Simulation summary

formula & symmetry & system & functional & remark & result & lab value \\
\hline
V$_3$Hf$_3$GeSi$_2$ & P$\bar{6}$2m & - & PET-OMat-S (machine-learned potential) & - & G$_{VRH}$ 50.53 GPa; E$_{Hill}$ 135.8 GPa; c$_{11}$ 216.8 GPa; c$_{12}$ 132.5 GPa; c$_{13}$ 100.3 GPa; c$_{33}$ 204.5 GPa & - \\
BiTe & F-43m & - & OFR2 & - & energy relative to the rock-salt phase 328.1 meV per atom & - \\
Zr$_5$Zn$_4$Al & P4/mmm & - & HSE06 & doubtful: it relaxed to a cell whose proportions differ from the given one's by over 8% & average volume per atom 18.6 Å³/atom & - \\
Co$_2$Cu$_4$Al$_9$ & P$\bar{3}$m1 & - & MS-PBEl & - & density of electronic states g(E) within roughly 0.4 eV on either side of the Fermi level 0.234 states/eV per atom & - \\
Nb$_2$BiS$_6$ & C2/m & -1% biaxial strain in the (001) plane & HSE12s & - & density of electronic states g(E) within roughly 0.2 eV on either side of the Fermi level 0.104 states/eV per atom & - \\
Cs$_4$KCuO$_2$Se & P4/mmm & - & WC & - & calculated minimum vertical band gap 0.866 eV & - \\
ordered Sn$_{0.0625}$Ge$_{0.125}$Si$_{0.8125}$ & P$\bar{4}$2m & - & TASK & - & calculated E$_g$ 0.70 eV & - \\
W$_2$MoSe$_3$STe$_2$ & P1 & Cm order with 17% unlike pairs & HSE06+D3 & - & average volume per atom 21.6 Å³/atom & - \\
romarchite (SnO) & - & +3.6% shear strain between [001] and [110] & HLE17 & - & calculated minimum vertical band gap 2.663 eV & unstrained SnO (P4/nmm): smallest direct gap 2.27 eV \\
ScTaPd$_6$ & Amm2 & - & PBEsol & - & average volume per atom 15.1 Å³/atom & - \\
MnFe$_4$Pt$_3$Pd$_4$ & Pmmm & - & r2SCAN & not the ground state & total magnetic moment per atom 1.65 μ_B/atom & - \\
Ni$_9$BiSb$_2$O$_3$ & P$\bar{3}$m1 & +3.6% shear strain between [0001] and [1-100] & r2SCAN & - & density of electronic states g(E) within roughly 0.4 eV on either side of the Fermi level 0.677 states/eV per atom; strain energy 1.432 meV per atom; tangential stress 0.954 GPa & - \\
ReMoPAs$_3$ & Cm & - & r2SCAN & - & ΔH$_f$ -0.18 eV per atom & - \\
MoAu$_5$ & P2/m & +0.8% biaxial strain in the (001) plane & SevenNet-l3i5 (machine-learned potential) & - & strain energy 0.278 meV per atom; average in-plane stress (tensile positive) 0.272 GPa & - \\
C16H4Cl4N4 & P-1 & +0.5% biaxial strain in the (010) plane & rVV10 & - & average volume per atom 12.4 Å³/atom & unstrained C16H4Cl4N4 (P-1): volume 12.89 Å³/atom (296 K, diffraction) \\
Cu$_2$Sc$_4$AsPSe$_4$ & C222 & - & PBEsol & - & m$_h$* (harmonic average over directions) 0.893 mₑ & - \\
coesite (SiO$_2$) & C2/c & -2% biaxial strain in the (100) plane & r2SCAN & - & cell parameter a 7.186 Å; lattice constant b 12.15 Å; c 6.994 Å; mass density 2.987 g/cm^3; average nearest-neighbor distance ⟨d$_{NN}$⟩ 1.604 Å; min. Si–1NN distance 1.585 Å & SiO2 (coesite, C2/c): a = 7.143, c = 12.36 Å (296 K, monoclinic setting with gamma = 120 deg, X-ray diffraction, on the paper's own axes); unstrained SiO2 (α tridymite, C2/c): density 2270 kg/m³ \\
CrRu$_2$ & C2/m & +1.2% biaxial strain in the (001) plane & PET-OMat-S (machine-learned potential) & - & strain energy 5.264 meV per atom; average in-plane stress (tensile positive) 5.315 GPa & - \\
HfPd$_8$ & I4/mmm & - & HSE06 & - & density of electronic states g(E) within roughly 0.2 eV on either side of the Fermi level 0.603 states/eV per atom; G$_{VRH}$ 46.44 GPa; E$_{Hill}$ 127.9 GPa; c$_{11}$ 283.6 GPa; c$_{12}$ 93.07 GPa; c$_{13}$ 152.4 GPa & - \\
Cu$_2$CdGeS$_2$Te$_2$ & Ama2 & +2.4% biaxial strain in the (100) plane & r2SCAN & - & average volume per atom 24.7 Å³/atom & - \\
Cu$_3$AsSeS$_3$ & Ama2 & - & r2SCAN & - & mass density 4.840 g/cm^3; average nearest-neighbor distance ⟨d$_{NN}$⟩ 2.278 Å; cell parameter a 7.506 Å; lattice constant b 7.580 Å; c 10.63 Å & - \\
MnAu2Ag6 & P-1 & +2% uniaxial strain along [100] & vdW-DF-cx & - & total magnetic moment per atom 0.47 μ_B/atom & - \\
NbRe$_3$S$_4$Se$_4$ & P$\bar{6}$m2 & - & rev-vdW-DF2 & - & average volume per atom 19.5 Å³/atom & - \\
Be3ZnSTe3 & R3m & - & PBEsol & - & ΔH$_f$ -0.46 eV per atom & - \\
KAsS$_3$ & Immm & - & r2SCAN & doubtful & m$_h$* (harmonic average over directions) 1.005 mₑ & - \\
TaCo$_4$Ge$_6$ & I$\bar{4}$2m & - & PET-OMat-S (machine-learned potential) & - & c$_{44}$ 54.54 GPa; VRH Poisson's ratio 0.300; longitudinal sound velocity v$_l$ (polycrystalline) 5.127 km/s; v$_t$ (polycrystal) 2.740 km/s; θ$_D$ from elastic constants 370.8 K & - \\
AsSeI & P$\bar{1}$ & on the lattice of AsSI & rVV10 & - & m$_h$* (harmonic average over directions) 0.578 mₑ & - \\
Ta$_2$Cd & Fmmm & - & SG4 & without LO-TO splitting & ω$_{max}$(Γ) 174 cm^-1 & - \\
LaNiGa$_3$ & I4mm & - & HSE06 & - & density of electronic states g(E) within roughly 0.2 eV on either side of the Fermi level 0.342 states/eV per atom & - \\
AgAlSe2 & P-4m2 & - & PET-OMat-S (machine-learned potential) & - & energy difference ΔE with respect to the I$\bar{4}$2d ordered configuration 31.66 meV per atom & - \\
C$_6$H$_9$BrN$_2$S$_2$ & C2/c & - & r²SCAN+rVV10 & - & calculated E$_g$ 2.59 eV & - \\
B$_4$P$_3$As & I$\bar{4}$2m & - & GFN1-xTB (tight binding) & without LO-TO splitting & ω$_{max}$(Γ) 763 cm^-1 & - \\